HISS predicts that Co3Ga2B2 (Cmmm, #65) has a calculated band gap of 0.00 eV.
PBEsol+SOC gives Fe6Co2PtNi (P4mm, #99) a calculated band gap of 0.00 eV.
optB88-vdW gives Au2GaSn2 (Cmc21, #36) a calculated band gap of 0.00 eV.
HSE06 predicts that MgLa2CoC (P4/mmm, #123) (pressure: 2 GPa) has a calculated band gap of 0.00 eV.
r²SCANh predicts that YS2 (P21/c, #14) has a calculated band gap of 1.21 eV.
HSE06 predicts that LiCN (Pnma) has a calculated band gap of 7.41 eV.
HSE12 predicts that C20H8N2S4 (P21, #4) (pressure: 6 GPa) has a calculated band gap of 2.23 eV.
HSE06 gives Sc5CuSe6S2 (R3m, #160) a calculated band gap of 2.00 eV.
r²SCAN predicts that B20 MnGe (ε = +3% along [001], all other strain components zero) has a calculated band gap of 0.00 eV. When unstrained MnGe (P213) is measured, the band gap is 0 eV (a metal, no gap).
HSEsol predicts that SrTeSe2 (P4mm, #99) has a calculated band gap of 0.00 eV.
LDA+SOC predicts that ZrSSe (P63mc, #186) has a calculated band gap of 0.48 eV. As measured, ZrSSe (P-3m1) has a band gap of 1.46 eV (single crystal, n-type, approximate).
mBJ predicts that K5AgO2Se (P4/mmm, #123) (at the lattice parameters of K5AgO2Po) has a calculated band gap of 3.12 eV.
r²SCAN+D3(BJ) predicts that C12Cl8N4S2 (C2/m, #12) (pressure: 2 GPa) has a calculated band gap of 0.15 eV.
HSE06 predicts that Ca4Sb2S (I-42d, #122) (ε_biax = -0.5% in the (001) plane) has a calculated band gap of 1.69 eV.
HSE06 predicts that Ba5BiPO2 (Cm) has a calculated band gap of 1.72 eV.
DD-r²SCANH predicts that chlorothiazide (C7H6ClN3O4S2) (P1, #1) ((001)-plane biaxial strain: +1.5%, cell clamped out of plane) has a calculated band gap of 6.28 eV.
DD-RSH-CAM predicts that ScInSe2O8 (P-3m1, #164) has a calculated band gap of 5.44 eV.
RS-DDH gives K2PdS2 (Cmc21, #36) a calculated band gap of 2.60 eV.
OFR2 predicts that Nb2V3Mo (R-3m) has a calculated band gap of 0.00 eV.
LDA gives orthorhombic SrCuO2 (+2.25% [001]/[100] shear strain) a calculated band gap of 0.00 eV. In the lab, unstrained SrCuO2 (Cmcm) shows a band gap of 1.42 eV (single crystal, 300 K, polarized absorption).
B3PW91 predicts that double perovskite La2FeCoO6 (R-3, #148) (ε = -2.25% along [0001], all other strain components zero) has a calculated band gap of 3.00 eV.
r²SCAN gives MgHfPtZn (P42/mmc, #131) (ε_biax = +2.4% in the (001) plane) a calculated band gap of 0.00 eV.
MS-PBEl predicts that Ti2CoAl4 (Cm, #8) has a calculated band gap of 0.00 eV.
HSE06 predicts that PdNi2AgIn2 (Cmmm, #65) has a calculated band gap of 0.00 eV.